First-principles data

SnGe4Si [P3m1], -2.25% biaxial strain in the (11-20) plane | PBE | strain energy: 10.28 meV atom⁻¹ | mean biaxial stress (tension positive): -3.002 GPa
ordered YMg₁.₅Zn₂.₅ [#38] | r2SCAN | mass density: 4.712 g/cm^3 | mean nearest-neighbor separation: 2.669 angstrom | length of lattice vector a: 5.973 angstrom | lattice parameter b: 6.505 angstrom | cell length c: 10.48 angstrom | average first-shell bond length around the Zn site: 2.677 angstrom
ordered Mg₀.₄Zn₀.₆O [#8] | r2SCAN | mean atomic volume: 12 A^3/atom
lithium hydride [#225], +3% [110] uniaxial strain | GW (G₀W₀@PBE) | calculated direct band gap: 4.803 eV
ordered NbAs₀.₅P₀.₅ [#44], -0.8% equibiaxial strain in (001) | TPSS (remark: doubtful) | avg. Fermi velocity v_F: 3.317 10⁵ m/s
TiNb [#221] | PBEsol | calculated energy gap: 0.0 eV
super-tetragonal bismuth ferrite | PBE+U (remark: not the ground state) | net spin moment: 1.0 Bohr magnetons per atom [lab value: BiFeO3 (perovskite): saturation moment per atom 0.01 μB (in a saturating field, 5 K, weak ferromagnetism of canted antiferromagnet, epitaxial film, SQUID magnetometry)]
PtHfS₄ [#10], +2% equibiaxial strain in (100) | vdW-DF-C09 | calculated energy gap: 0.4 eV
AgAu₂Ge [#38], constrained to the Au₂AgSn lattice | r2SCAN | density of states N(E) averaged over approximately E_F ± 0.2 eV: 0.340 states/eV per atom
sodium metasilicate [#36] | PBEsol | static dielectric constant: 5
Ag₃NaCl₄ [#215] | PBE | mean atomic volume: 28 A^3/atom
SrHfO3 [R3m] | PET-OMAD-S (machine-learned potential) | mean atomic volume: 14 A^3/atom
wurtzite cadmium telluride [#186] | MACE-MPA-0+D3(BJ) (machine-learned potential) | mean atomic volume: 35 A^3/atom [lab value: CdTe (F-43m): volume 34.01 Å³/atom (diffraction)]
GeSi₂O₆ [#5] | r2SCAN (remark: without LO-TO splitting) | highest phonon wavenumber at q = 0 (without LO–TO splitting): 1121 cm-1
Ru2P [P-62m] | SevenNet-l3i5 (machine-learned potential) | bulk modulus K: 252 GPa
Zn2NCl [R3m], +2% biaxial strain in the (0001) plane | PBE+D3(BJ) | strain energy: 7.366 meV atom⁻¹ | mean biaxial stress (tension positive): 3.607 GPa
NiFe₂Mn [#156] | WC (remark: doubtful) | net spin moment: 0.5 Bohr magnetons per atom
cesium hexachlorogermanate [#225], -0.75% equibiaxial strain in (001) | PBEsol | static dielectric constant: 6
Li3BiS3 [R3c], at 15 GPa | MACE-MPA-0 (machine-learned potential) | mean atomic volume: 15 A^3/atom
AlGa₅As₆ [#156], -0.8% [11̄00] uniaxial strain | HSE06@PBE | calculated energy gap: 1.0 eV
ReWS₄ [#187] | PBEsol | density of states N(E) averaged over approximately E_F ± 0.2 eV: 0.582 states/eV per atom
NbVTl₆O₈ [#38], -1.6% equibiaxial strain in (001) | PBE | distance from thallium to the furthest atom in its first coordination sphere: 2.912 angstrom | strain perpendicular to the (001) plane: 2.193 %
V2OTeI2 [P4mm], at 8 GPa | rev-vdW-DF2 | density of states N(E) averaged over approximately E_F ± 0.2 eV: 0.661 states/eV per atom
YTaO4 [P-4m2] | r2SCAN | calculated energy gap: 2.9 eV [lab value: YTaO4 (phase not stated): optical gap 5.1 eV (undoped, absorption and luminescence spectra)]